{"formula": "AlB2-type hafnium diboride", "sg": "No. 191", "case": "uniaxial [0001] strain of +3%", "xc": "TPSS", "cell volume per atom [Å³ per atom]": 10.0, "experiment": "unstrained HfB2 (P6/mmm): volume = 9.90 Å³/atom (diffraction)"}
{"formula": "BaSnCuSe3", "sg": "P21/m", "xc": "MACE-MPA-0 (machine-learned potential)", "cell volume per atom [Å³ per atom]": 28.4}
{"formula": "Ga6Te2Se3S", "sg": "P3m1", "xc": "rev-vdW-DF2", "cell volume per atom [Å³ per atom]": 26.2}
{"formula": "MnTaMoIr", "sg": "No. 215", "xc": "DFT-PBEsol", "cell volume per atom [Å³ per atom]": 14.8}
{"formula": "Ge2SnSeTe2", "sg": "Immm", "xc": "PET-OMat-S (machine-learned potential)", "cell volume per atom [Å³ per atom]": 27.4}
{"formula": "Hf3O5", "sg": "No. 15", "xc": "MACE-MPA-0 (machine-learned potential)", "cell volume per atom [Å³ per atom]": 12.8}
{"formula": "MgHg2S3", "sg": "No. 9", "case": "uniaxial [010] strain of -1.2%", "xc": "DFT-HSE06", "cell volume per atom [Å³ per atom]": 24.7}
{"formula": "KMg4PAs2", "sg": "P4/mmm", "xc": "DFT-HSE06", "cell volume per atom [Å³ per atom]": 24.8}